Calculated properties

## Al1 Co2 Cu2 Ti2 Zn1 [P-4m2], in the Ti2Ir2Co2ZnAl lattice
PBEsol+SOC results
average DOS within approximately ±0.2 eV of the Fermi level: 0.969 states/eV per atom

## C6H2Br2N2O [P2_12_12_1]
rVV10 results
theoretical Eg: 1.73 eV

## CrFe5Al4 [P4/mmm]
PBEsol results
E_form: -0.30 eV atom⁻¹

## Pd3 S8 V2 [P-3m1]
PET-OMat-S+D3(BJ) (machine-learned potential) results
elastic stiffness c44: 10.87 GPa
ν_VRH: 0.342

## Al1 Co2 Ta2 [P4/mbm], (001)-plane biaxial strain: +3%
LDA results
direction-averaged in-plane stress σip (positive for tension): 7.770 GPa

## Co1 Cr1 [Pnma]
r2SCAN results
volume per atom: 10.5 Å³/atom

## Cl6 Pt1 Ra1 [R-3m], (0001)-plane biaxial strain: -0.75%
HSE06 results
lattice parameter along the a axis: 9.626 Å
c-axis lattice parameter: 8.179 Å
ρ: 4.811 g/cm³
average distance from each atom to its closest neighbor: 2.440 Å
distance from platinum to the closest atom in its first coordination shell: 2.318 Å
d_max from Pt to its first coordination shell: 2.318 Å

## C2I4O2Pt2 [C2/c], at 2 GPa
rVV10 results
hole conductivity effective mass (directional harmonic mean): 1.565 m_e

## Hf7Te [Fm-3m]
BEEF-vdW results
compression modulus: 108 GPa

## SrCu2GeS4 [I-42m], on the lattice of CaCu2GeS4
PBEsol results
theoretical minimum vertical band gap: 1.338 eV

## Cr2 Gd1 Ge2 [I4/mmm]
r2SCAN results
magnetic moment per atom: 1.42 μ_B/atom

## ZrTa2SiC4 [R3m]
PBEsol results
average DOS within approximately ±0.2 eV of the Fermi level: 0.205 states/eV per atom

## Li5 P1 Se1 [P4/mmm]
LDA results
θD from elastic constants: 531.5 K

## Cu1 P1 Ru1 [F-43m]
PBEsol results
elastic stiffness c44: 68.55 GPa
ν_VRH: 0.357
aggregate compressional wave velocity VP: 6.061 km/s
polycrystalline transverse sound velocity: 2.854 km/s
θD from elastic constants: 403.6 K

## Fe4 Ge3 Si1 [Im-3m]
HSE06 results
remark: doubtful: it includes the strain energy of another functional's geometry
E_form: 0.50 eV atom⁻¹

## Pd2CoNi4 [Imm2]
GAM results
magnetic moment per atom: 0.77 μ_B/atom

## Pt3 Ti2 [Immm]
r2SCAN results
average DOS within approximately ±0.2 eV of the Fermi level: 0.803 states/eV per atom

## gamma-Si3N4 [Fd-3m], +3% biaxial strain in the (111) plane, other dimensions held
HSE06+BSE results
reflectance (589 nm): 16.03 %
589 nm refractive index: 2.335
experiment: unstrained Si3N4 (amorphous, noncrystalline): refractive index 2.066 (at 413.3 nm)

## Gd4PtHg2Ga [Pmmm], -1.5% uniaxial strain along [010]
HISS results
magnetic moment per atom: 3.66 μ_B/atom

## MgIrRuMnC [Pmmm]
LDA results
remark: not the ground state
magnetic moment per atom: 0.43 μ_B/atom

## Li1 O6 Sc1 Zr2 [R3]
N12-SX results
theoretical Eg: 6.22 eV

## Ge1 Ni2 Pt1 [I-4m2]
LDA results
average DOS within approximately ±0.2 eV of the Fermi level: 0.730 states/eV per atom
Fermi velocity averaged over the Fermi surface: 3.522 10⁵ m/s

## Fe4 Ni3 Pt2 [Imm2]
r2SCAN results
volume per atom: 12.5 Å³/atom

## rock-salt YSe [Fm-3m]
M06-SX results
average DOS within approximately ±0.2 eV of the Fermi level: 0.401 states/eV per atom
Fermi velocity averaged over the Fermi surface: 10.61 10⁵ m/s

## Ag1 Ba6 In3 Zn2 [Immm]
HSE06 results
average DOS within approximately ±0.4 eV of the Fermi level: 0.718 states/eV per atom

## C22F14 [C2/m]
HSE06+D3 results
volume per atom: 12.7 Å³/atom
experiment: volume 12.50 Å³/atom (diffraction)

## Co1 Ni4 Pt1 [Pmmm], in the MnCoNi4 lattice
SCAN+rVV10 results
average DOS within approximately ±0.2 eV of the Fermi level: 0.842 states/eV per atom
degree of spin polarisation around EF: -63.89 %
maximum local spin moment: 1.990 μB

## Co3 Nb1 V2 [P4/mmm]
r2SCAN+SOC results
theoretical Eg: 0.00 eV

## Cd5 S3 Se1 Te1 [R3m], under 4 GPa
WC results
average DOS within approximately ±0.2 eV of the Fermi level: 0.138 states/eV per atom

## zinc gallium selenide [Fd-3m]
SCAN results
electron effective mass m*: 0.06 m_e

## Cr1 F6 Hf1 [I4/mmm], under 6 GPa
CAM-B3LYP results
maximum local spin moment: 3.728 μB

## Co2 Si3 [P-4c2]
MACE-MPA-0 (machine-learned potential) results
volume per atom: 11.8 Å³/atom